Calculated properties

Task: estimate the r²SCAN result for Zr4CN3 in Pm-3m.
Answer: V/N 12.3 Å^3/atom

Task: estimate the r²SCAN result for Be₃Ge₂O₇ in P2₁, #4.
Answer: V/N 9.7 Å^3/atom

Q: What does r²SCAN+U+rVV10 give for Nb₂VO₆ in P4₂/mnm, #136?
A: The V/N is 11.4 Å^3/atom.

Q: What does revTPSS give for CsK₄Ba in P3̄m1, #164?
A: The V/N is 78.2 Å^3/atom.

Q: What does r²SCAN+U give for Ni₅Mn₃O₁₂ in R3̄, #148?
A: The V/N is 9.4 Å^3/atom.

Task: estimate the r²SCAN+U result for LaMoO₃ in R3̄, #148.
Answer: V/N 14.7 Å^3/atom

Task: estimate the r²SCAN+rVV10 result for MgCdSn₂P₄ in I4̄, #82.
Answer: V/N 25.0 Å^3/atom

Task: estimate the r²SCAN+U result for Pt₂TiO₆ in Pnnm, #58.
Answer: V/N 10.7 Å^3/atom

Q: What does r²SCAN+rVV10 give for Cs₃KNa₂Y₂(O₂)F₁₀ in Immm, #71?
A: The V/N is 18.0 Å^3/atom.

Task: estimate the r²SCAN+rVV10 result for tin(II) chloride in P3̄m1, #164.
Answer: V/N 29.6 Å^3/atom
As measured, SnCl2 (Pnma) has a volume of 26.49 Å³/atom (diffraction).

Task: estimate the r²SCANh result for MnPd₂F₆ in C2/m, #12.
Answer: V/N 13.7 Å^3/atom

Q: What does r²SCAN+U give for copper metagermanate in R3̄, #148?
A: The V/N is 17.1 Å^3/atom.
Experimentally, CuGeO3 (Pmma) has a volume of 11.98 Å³/atom (diffraction).

Task: estimate the r²SCAN result for LiTi₄N₄ in I4/m, #87.
Answer: V/N 10.5 Å^3/atom

Q: What does r²SCAN give for Ba₃PbMn₃O₁₀ in Cmc2₁, #36?
A: The V/N is 13.9 Å^3/atom.

Q: What does r²SCAN+rVV10 give for tantalum(IV) oxide in C2/m, #12?
A: The V/N is 11.4 Å^3/atom.
Measurements on TaO2 (I41/a) find a volume of 11.31 Å³/atom (diffraction).

Q: What does B3LYP give for AlGe₈P in Imm2, #44?
A: The V/N is 23.5 Å^3/atom.